{"compound": "Co2Ni2BiAs3", "space_group": "Pmm2", "system": "at 20 GPa", "method": "DFT-PBE", "electronic density of states near the Fermi level (within about 0.2 eV) [states/eV per atom]": 0.566}
{"compound": "diantimony triselenide (Sb2Se3)", "space_group": "Pnma", "system": "+2% biaxial strain parallel to (100)", "method": "revTPSS", "reciprocal of the direction-averaged inverse hole effective mass [m_e]": 0.509}
{"compound": "rutile tin(IV) oxide", "space_group": "P42/mnm", "method": "SevenNet-0 (machine-learned potential)", "VRH shear modulus G [GPa]": 77.36, "Young's modulus E in the Hill approximation [GPa]": 201.2, "elastic stiffness constant C11 [GPa]": 206.8, "elastic stiffness constant C12 [GPa]": 136.6, "elastic stiffness constant C13 [GPa]": 128.7, "elastic stiffness constant C33 [GPa]": 339.7, "measured": "shear modulus 101.8 GPa (rutile), Young's modulus 236 GPa (298 K), C11 261.7 GPa (cassiterite (rutile structure), 298 K), C12 177.2 GPa (cassiterite (rutile structure), 298 K), C13 155.5 GPa (cassiterite (rutile structure), 298 K), C33 449.6 GPa (cassiterite (rutile structure), 298 K)"}
{"compound": "Hf3NbO8", "space_group": "I-42m", "method": "MACE-MPA-0 (machine-learned potential)", "average volume per atom [Å^3/atom]": 11}
{"compound": "Ta2NbP3", "space_group": "Pmc21", "method": "DFT (LDA)", "electronic density of states near the Fermi level (within about 0.4 eV) [states/eV per atom]": 0.471}
{"compound": "Ga5Al2P2As5", "space_group": "R3m", "system": "ε_[1-100] = +3%, uniaxial", "method": "DFT-PBE", "elastic strain energy [meV/atom]": 6.742, "uniaxial stress σ (positive in tension) [GPa]": 3.227}
{"compound": "Sr3Ca3Au2Hg2", "space_group": "Amm2", "method": "PET-OMAD-S (machine-learned potential)", "ΔE_f [eV/atom]": -0.6}
{"compound": "Ca6RhCr3O12", "space_group": "R-3", "method": "PBE+U", "net spin moment [μB/atom]": 0.1}
{"compound": "KAsTe2", "space_group": "P4/mbm", "method": "DFT-r2SCAN", "cell parameter a [Å]": 8.353, "c [Å]": 3.844, "density [g/cm^3]": 4.572, "average nearest-neighbor distance [Å]": 2.984}
{"compound": "GaSbTe3", "space_group": "Cc", "method": "SevenNet-l3i5 (machine-learned potential)", "VRH shear modulus G [GPa]": 4.99, "Young's modulus E in the Hill approximation [GPa]": 13.22, "VRH Poisson's ratio": 0.325, "aggregate compressional wave velocity V_P [km s⁻¹]": 1.904, "speed of sound (shear waves, polycrystal) [km s⁻¹]": 0.971, "Θ_D (elastic) [K]": 98.06}
{"compound": "AlW7", "space_group": "P2/m", "method": "EAM (force field)", "VRH shear modulus G [GPa]": 123.2, "Young's modulus E in the Hill approximation [GPa]": 316.8, "VRH Poisson's ratio": 0.286, "aggregate compressional wave velocity V_P [km s⁻¹]": 4.938, "speed of sound (shear waves, polycrystal) [km s⁻¹]": 2.703, "Θ_D (elastic) [K]": 354.8}
{"compound": "Cs3Cl2Br", "space_group": "Immm", "system": "ε_[100] = -1.2%, uniaxial", "method": "DFT-PBEsol", "maximum first-shell bond length around bromine [Å]": 3.569, "⟨ε_⊥⟩ [%]": 0.429}
{"compound": "ordered WS1.5Te0.5", "space_group": "Imm2", "system": "-0.8% biaxial strain parallel to (010)", "method": "MACE-MPA-0+D3(BJ) (machine-learned potential)", "elastic strain energy [meV/atom]": 1.731, "average in-plane stress (σ_xx + σ_yy)/2 (tensile > 0) [GPa]": -1.787}
{"compound": "KBiO3", "space_group": "R-3c", "method": "PBE+D3(BJ)", "remark": "doubtful: it includes the strain energy of another functional's geometry", "ΔE_f [eV/atom]": -1.2}
{"compound": "CdZn3O4", "space_group": "Cm", "method": "SevenNet-0 (machine-learned potential)", "ΔE_f [eV/atom]": -1.3}
{"compound": "ordered HgSe0.5Te0.5", "space_group": "R3m", "method": "DFT-PBEsol", "remark": "without LO-TO splitting", "ω_max(Γ) [1/cm]": 160}
{"compound": "C40 TaSi2", "space_group": "P6422", "method": "DFT-r2SCAN", "electronic density of states near the Fermi level (within about 0.2 eV) [states/eV per atom]": 0.330, "VRH shear modulus G [GPa]": 157.0, "Young's modulus E in the Hill approximation [GPa]": 371.8, "elastic stiffness constant C11 [GPa]": 384.3, "elastic stiffness constant C12 [GPa]": 75.22, "elastic stiffness constant C13 [GPa]": 92.16, "measured": "shear modulus 151 GPa (295 K, resonant ultrasound spectroscopy), Young's modulus 357 GPa, C11 375.3 GPa (resonant ultrasound spectroscopy), C12 78.4 GPa (resonant ultrasound spectroscopy), C13 90.1 GPa (resonant ultrasound spectroscopy)"}
{"compound": "HfGe2SiO8", "space_group": "Immm", "method": "PET-MAD-S 1.6 (machine-learned potential)", "VRH shear modulus G [GPa]": 131.5, "Young's modulus E in the Hill approximation [GPa]": 332.1}
{"compound": "TaSi5C6", "space_group": "P3m1", "method": "PET-OMat-S (machine-learned potential)", "average volume per atom [Å^3/atom]": 11}
{"compound": "PtPd2Ni3Si3", "space_group": "Amm2", "system": "+1.6% biaxial strain parallel to (010)", "method": "WC", "electronic density of states near the Fermi level (within about 0.2 eV) [states/eV per atom]": 0.257}
{"compound": "HfS2", "space_group": "P42/nmc", "method": "HSE06@PBE", "theoretical minimum direct band gap [eV]": 1.720}
{"compound": "ordered In0.75Ga0.25Bi", "space_group": "P-43m", "method": "DFT (LDA)", "average volume per atom [Å^3/atom]": 35}
{"compound": "Hg3SSeTe", "space_group": "P3m1", "system": "+0.8% biaxial strain parallel to (0001)", "method": "PBE0", "remark": "doubtful: the k-mesh, or the interpolation on it, may be too coarse", "theoretical minimum direct band gap [eV]": 0.662}
{"compound": "Ni2GeSi", "space_group": "Pmn21", "system": "-3.6% uniaxial strain along [100]", "method": "DFT-PBE", "maximum first-shell bond length around nickel [Å]": 2.964, "⟨ε_⊥⟩ [%]": 1.749}